DFT results

compound, symmetry, system, functional, remark, result, experiment
ordered Hf0.5Ti0.5N, P4/mmm, -, DFT-PBEsol, -, a-axis length 3.094 Å; lattice parameter c 4.365 Å, -
ordered SnSe0.5Te0.5 (11-20) surface, R-3m, film thickness 8.8 Å, HSE03, -, electron affinity (EA) 3.8 eV, -
ordered HgS0.5Te0.5 (11-20) surface, R3m, film thickness 8.8 Å, PET-MAD-S 1.6 (machine-learned potential), -, surface energy 0.1 J m⁻², -
lithium fluoride (LiF), Fm-3m, -, TASK, -, calculated max. energy gap near EF 12.99 eV; calculated energy gap between occupied and unoccupied states 12.99 eV, "band gap 13.7 eV (single crystal, optical absorption)"
HfRu, -, "(110)-oriented slab, thickness ~11 Å, Be replacing the outermost Hf atoms", DFT-PBEsol, -, workfunction 4.5 eV, -
InGa3Sb4, Amm2, -, PBEsol+D3, -, E_f -0.1 eV/atom, -
Ba2SrHfTi2O9, P3m1, -, DFT-r2SCAN, doubtful: it includes the strain energy of another functional's geometry, "energy of mixing ΔE_mix (reference states: Ba3HfTi2O9 and Sr3HfTi2O9, both in space group P-3m1) 4.167 meV per atom", -
Ga3Te2Se, Cm, -, PBE+D3(BJ), -, a-axis length 16.87 Å; cell parameter along the b axis 4.009 Å; lattice parameter c 10.24 Å; β angle of the conventional unit cell 103.6 degrees, -
Li4Mg8GaAg3, Pm-3m, -, PBE+D3(BJ), -, density of states within about 0.4 eV of the Fermi energy 0.321 states/eV per atom, -
NiZrP2 (100) surface, P4/nmm, film thickness 7.2 Å, AM05, -, density of states within about 0.2 eV of the Fermi energy 0.653 states/eV per atom, -
K2PtH4, I4/mmm, "(100) surface, 8.5 Å film", DFT-PBEsol, -, surface energy 0.3 J m⁻², -
TiSi, Cmmm, "Mo substituting for Ti, 1 in 16", DFT (LDA), -, density of states within about 0.4 eV of the Fermi energy 0.610 states/eV per atom, -
tistarite (titanium(III) oxide), -, -, CHGNet 0.3.0 (machine-learned potential), -, atomic volume 11 A^3/atom, volume 10.53 Å³/atom (diffraction)
Na2NBr, P-6m2, "neutral Na vacancy (V_Na) (next to 6 Br), 32-atom cell, chemical potentials of the pure elements", vdW-DF-C09, doubtful: it includes the strain energy of another functional's geometry, energy of formation 1.3 eV, -
MgZnO2, P3m1, "Cu substituting for Mg, 1 in 9", DFT-r2SCAN, -, net magnetic moment of the simulation cell (spin only) 1 Bohr magnetons; largest atomic spin magnetic moment 0.671 Bohr magnetons, -
YRh2Ge2 (100) surface, I4/mmm, film thickness 8.2 Å, DFT-r2SCAN, -, density of states within about 0.2 eV of the Fermi energy 0.537 states/eV per atom, -
SnBiSbS4, -, "S-site As (As_S) (next to 3 Sb and 3 Sn) in a sheet, 1/16 substitution", DFT-PBE, -, workfunction 5.7 eV, -
ordered In0.5Ga0.5Se, R3m, "Se-site Br (Br_Se) (next to 3 Ga), at a (0001) biaxial strain of +2% (ordered structure's axes), site fraction 1/14", PBE+D3(BJ), -, energy of substitution 0.7 eV, -
sodium nitrite (NaNO2), Imm2, -, HSE06@PBE, -, calculated band gap 4.4 eV, optical gap 3.14 eV (293 K)
BiSbSe3, R3m, "freestanding sheet, 1-layer slab", PBE+D3(BJ), doubtful, electron affinity (EA) 4.9 eV, -
Cs2BrI, P4/mmm, -, DFT-r2SCAN, -, electron band mass 0.31 m_0, -
Hf4NbC5, I4/mmm, -, PET-OMat-S (machine-learned potential), -, lowest zone-centre optic mode frequency (negative when imaginary) 90.64 cm⁻¹, -
ordered Hf0.5Zr0.5WN2O2, P1, -, DFT-PBEsol, -, electron band mass 0.92 m_0, -
YNi3Rh2, P6/mmm, -, rSCAN, -, density of states within about 0.4 eV of the Fermi energy 1.127 states/eV per atom; spin polarisation of the electronic states near the Fermi level -36.58 %; largest atomic spin magnetic moment 0.564 Bohr magnetons, -
thallium monoselenide (TlSe), P63/mmc, "(10-10) surface plane, film thickness 9.0 Å", DFT-PBE, -, workfunction 4.7 eV, -
ordered Sn0.25Si0.25Ge0.5 (11-20) surface, R3m, "film thickness: 6.2 Å, termination: H", optB88-vdW, -, electron affinity (EA) 3.2 eV, -
MgIn2Sb (010) surface, Cm, film thickness 6.2 Å, PBE+D3(BJ), -, density of states within about 0.2 eV of the Fermi energy 0.343 states/eV per atom, -
NaCl-type lanthanum monosulfide (001) surface, -, film thickness 5.8 Å, PBEsol+D3(BJ), -, surface energy 1.1 J m⁻², -
YSc4N5 (100) surface, C2/m, film thickness 18.8 Å, DFT-PBE, -, mean nearest-neighbour distance 2.175 Å; film thickness (nucleus to nucleus) 17.30 Å; minimum atomic pair distance r_min 2.016 Å, -
sudburyite (palladium antimonide), P63/mmc, "(10-10) surface plane, film thickness 10.6 Å", DFT (LDA), -, surface energy 1.0 J m⁻², -
normal spinel zinc orthostannate, -, -, rigid-ion Morse (force field), -, VRH shear modulus G 50.33 GPa; Hill Young's modulus EH 136.5 GPa; stiffness matrix element C11 179.9 GPa; stiffness matrix element C12 147.9 GPa; stiffness matrix element C44 103.0 GPa; Poisson's ratio from the Hill-averaged bulk and shear moduli 0.356, -
ferroelectric lithium niobate, -, -, GW (G0W0 from PBE), -, calculated band gap 5.0 eV, "band gap 4.2 eV (trigonal, single crystal)"